At the hybrid DFT (HSE06) level, PtAl (P4/nmm) shows a theoretical band gap of 0.0 eV. When PtAl (P213) is measured, the band gap is 0 eV (a metal, no gap). At the HISS level, LiLa$_2$CuO$_2$S$_2$ (P$\bar{4}$m2, tetragonal) (biaxially strained by -0.8% in the (100) plane) shows a theoretical band gap of 3.8 eV. According to r2SCAN+SOC, PdPt$_2$Cu (P4/mmm, tetragonal) has a theoretical band gap of 0.0 eV. At the HLE16 level, YSF (P-6m2) (on the lattice of YSeF) shows a theoretical band gap of 2.4 eV. According to PBE0, PbHg$_3$ZnTe$_5$ (R3m, rhombohedral) (fixed CdHg$_3$ZnTe$_5$ cell) has a theoretical band gap of 1.3 eV. At the DFT (r2SCAN) level, MgLuAlO$_4$ (Imma, orthorhombic) shows a theoretical band gap of 3.7 eV. At the CAM-B3LYP level, KNaMg2P2 (P4mm) shows a theoretical band gap of 5.0 eV. According to DFT (LDA), 2H-MoTe$_2$ (P6$_3$/mmc, hexagonal) ([11$\bar{2}$0] axis strained uniaxially by +1%) has a theoretical band gap of 0.7 eV. Experimentally, unstrained MoTe2 (P63/mmc) has a band gap of 1.0 eV (indirect, bulk). At the DFT (PBEsol) level, ScZrN2 (P4/mmm) shows a theoretical band gap of 0.0 eV. At the LDA (VWN) level, Ba2STe (P4/mmm) shows a theoretical band gap of 1.6 eV. According to PBEsol+D3(BJ), MgGeP$_2$ (I$\bar{4}$2d, tetragonal) has a theoretical band gap of 1.2 eV. Experimentally, MgGeP2 (sphalerite, F-43m) has a band gap of 2.0 eV. At the ωB97X level, K2TlTaSe4 (I-42m) (-3.6% biaxial strain in the (001) plane) shows a theoretical band gap of 7.3 eV. According to vdW-DF2, PtRh$_2$Zn (Cmmm, orthorhombic) has a theoretical band gap of 0.0 eV. According to BLYP, In$_3$NbO$_4$ (Imm2, orthorhombic) has a theoretical band gap of 1.4 eV. At the TASK level, In$_3$Ga$_2$Al$_2$Sb$_7$ (R3m, rhombohedral) shows a theoretical band gap of 0.4 eV. According to hybrid DFT (HSE06), orthorhombic NiGe (Pnma, orthorhombic) has a theoretical band gap of 0.0 eV.